Computed values

Formula & Space group & System & lab value & Theory & Remark & Result \\
\hline
As2 Bi1 Ga4 P1 & Amm2 & - & - & DFT-PBEsol & - & lowest zone-center optical phonon frequency (negative if imaginary) 27.64 1/cm; lattice thermal conductivity (κ$_{xx}$ + κ$_{yy}$ + κ$_{zz}$)/3 at 300 K 9.096 W/m·K; directionally averaged lattice thermal conductivity at 300 K without isotope scattering 9.198 W/m·K \\
Li3 Te1 & Pm$\bar{3}$m & cell parameters taken from Ag$_{3}$Te & - & TM & - & theoretical energy band gap 0.00 eV \\
Co5 Ir3 Nb4 & P2/m & - & - & DFT-PBEsol & doubtful & net magnetic moment μ 0.10 Bohr magnetons per atom \\
ordered Mg$_{0.4}$Cd$_{0.6}$Se & R$\bar{3}$m & shear strain of +5.4% between the [1$\bar{1}$00] and [11$\bar{2}$0] directions & - & DFT-HSE06 & - & lowest zone-center optical phonon frequency (negative if imaginary) 31.44 1/cm \\
Sr6Te5Se & C2/m & - & - & DFT-PBEsol & doubtful & m$_{e}$* 0.34 m0 \\
C1 Cr2 Sn1 & P6$_{3}$/mmc & - & - & PBEsol+DMFT & - & largest local d moment surviving at long times in the paramagnet 0.663 μ_B; instantaneous d-shell moment (maximum over sites) 2.033 μ_B; quasi-particle mass in units of the bare band mass 1.638 \\
K1 Na1 S2 Zn1 & C2/c & - & - & DFT-HSE06 & - & transverse wave speed c$_{T}$ in a polycrystalline solid 1.695 km/s; Θ$_{D}$ (elastic) 195.1 K \\
Cu1 Nb1 & P6$_{3}$/mmc & - & - & DFT-r2SCAN & - & lattice parameter along the a axis 4.009 Å; c-axis lattice parameter 4.688 Å; calculated density 7.961 g/cm^3; avg. NN distance r$_{NN}$ 2.469 Å \\
RhPt3 & Pmmm & - & - & DFT-r2SCAN & - & V/N 14.9 Å³/atom \\
Ti2S & P63/mmc & on the lattice of Ti2Se & - & DFT-HSE06 & without LO-TO splitting & highest Γ-point phonon frequency 301 1/cm \\
Z-phase TaCrN & P4/nmm & -0.5% (100) biaxial strain & - & DFT-r2SCAN & - & c-axis lattice parameter 7.339 Å; calculated density 12.48 g/cm^3; avg. NN distance r$_{NN}$ 2.095 Å; minimum first-shell distance around N 2.070 Å; longest N–X distance (X = first-shell neighbor) 2.300 Å; relative change in the (100) interplanar spacing 0.347 % \\
Ca1 F2 & Fm$\bar{3}$m & [111] axis strained uniaxially by -0.75% & unstrained Ca1 F2 (Fm-3m): smallest direct gap = 12.1 eV (far-UV reflectance) & GW (G0W0@r2SCAN) & - & theoretical minimum direct band gap 11.15 eV \\
Ge4SeTe3 & Cmmm & - & - & PET-MAD-S 1.6 (machine-learned potential) & - & Hill shear modulus 37.56 GPa; E$_{Hill}$ 90.77 GPa; Poisson's ratio ν$_{H}$ in the Hill approximation 0.208; polycrystalline P-wave velocity 4.089 km/s; transverse wave speed c$_{T}$ in a polycrystalline solid 2.482 km/s; Θ$_{D}$ (elastic) 277.0 K \\
Hf4Si2CN & P-3m1 & - & - & DFT (LDA) & doubtful: it includes the strain energy of another functional's geometry & formation enthalpy -1.20 eV/atom \\
ordered Mg$_{0.5}$Zn$_{0.5}$O & Pmn2$_{1}$ & +0.8% (001) biaxial strain & - & DFT (LDA) & - & strain energy 0.546 meV atom⁻¹; avg. in-plane stress (+ = tension) 1.031 GPa \\
Pt4 Rh3 Ru1 & P4/mmm & - & - & DFT-HSE06 & - & density of states N(E) averaged over approximately E$_{F}$ ± 0.2 eV 0.764 states/eV per atom \\
Sc2RuIn & P4/mmm & at 6 GPa & - & WC & - & density of states N(E) averaged over approximately E$_{F}$ ± 0.2 eV 0.355 states/eV per atom; average Fermi velocity 5.482 10⁵ m/s \\
Ag5Cu3 & P4/mmm & - & - & DFT (LDA) & doubtful: it includes the strain energy of another functional's geometry & formation enthalpy 0.09 eV/atom \\
TaNbCu3In3 & P4mm & - & - & DFT-PBEsol & - & lowest zone-center optical phonon frequency (negative if imaginary) 51.85 1/cm \\
Pt1 Ta7 & I4/mmm & - & - & rSCAN & - & theoretical energy band gap 0.00 eV \\
As1 B1 Si2 & I$\bar{4}$2d & +0.5% (100) biaxial strain & - & Hartree-Fock & - & strain energy 0.703 meV atom⁻¹; avg. in-plane stress (+ = tension) 1.333 GPa \\
At1 Cl3 & Cmc2$_{1}$ & shear strain of +3.6% between the [100] and [001] directions & - & r2SCAN+D3(BJ) & - & avg. NN distance r$_{NN}$ 2.535 Å; minimum first-shell distance around At 2.460 Å; longest At–X distance (X = first-shell neighbor) 2.768 Å \\
Cu1 Ga1 Pd1 Ru1 & Pmmm & - & - & DFT-HSE06 & - & density of states N(E) averaged over approximately E$_{F}$ ± 0.2 eV 0.530 states/eV per atom; average Fermi velocity 4.015 10⁵ m/s \\
CrB-type VB & Cmcm & -1.2% biaxial strain in the (100) plane & unstrained VB (Cmcm): band gap = 0 eV (metallic, no gap) & r2SCAN+D3(BJ) & - & theoretical energy band gap 0.00 eV \\
spinel CdIn$_{2}$O$_{4}$ & Fd$\bar{3}$m & [001] axis strained uniaxially by +0.5% & - & PET-OMat-S (machine-learned potential) & - & strain energy 0.090 meV atom⁻¹; applied uniaxial stress (σ > 0 for tension) 0.395 GPa \\
Mn1 O1 Zr3 & Pm$\bar{3}$m & - & - & DFT-r2SCAN & - & density of states N(E) averaged over approximately E$_{F}$ ± 0.2 eV 0.715 states/eV per atom; spin polarization ratio near the Fermi energy -31.68 %; largest local magnetic moment (spin contribution) 4.103 μ_B \\
PdSeO4 & C2/c & - & - & DFT (LDA) & - & theoretical energy band gap 1.24 eV \\
CrB-type TaB & - & shear strain of +4.5% between the [100] and [010] directions & - & DFT-PBEsol & without LO-TO splitting & highest Γ-point phonon frequency 609 1/cm \\
In3 Sc2 Se6 Y1 & C2/m & - & - & DFT-HSE06 & - & theoretical energy band gap 0.78 eV \\
Te4Sb3AsBr4 & Cm & on the lattice of Te4Sb3AsI4 & - & rVV10 & - & lowest zone-center optical phonon frequency (negative if imaginary) 32.19 1/cm \\
GaAl6BN8 & P-4m2 & +2% biaxial strain in the (001) plane & - & DFT-PBEsol & without LO-TO splitting & highest Γ-point phonon frequency 807 1/cm \\
rock-salt TaC & - & -0.8% (110) biaxial strain & unstrained TaC (Fm-3m): volume = 11.04 Å³/atom (diffraction) & rev-vdW-DF2 & - & V/N 10.9 Å³/atom \\